r²SCAN+D4 gives Ti5Ge3 in P63/mcm a ΔHf of -0.77 eV per atom. Measurements on Ti5Ge3 (P63/mcm) find a formation enthalpy of -558.4 kJ/mol (powder, 298 K, Knudsen effusion mass spectrometry).
LDA predicts that orthorhombic ZnGeN2 in Pna21 has a ΔHf of -0.48 eV per atom.
vdW-DF-cx predicts that Pb3(B3O7)(NO3) in Pnma has a ΔHf of -1.67 eV per atom.
vdW-DF2 gives CsBi3Se5 in Pnma a ΔHf of -0.60 eV per atom.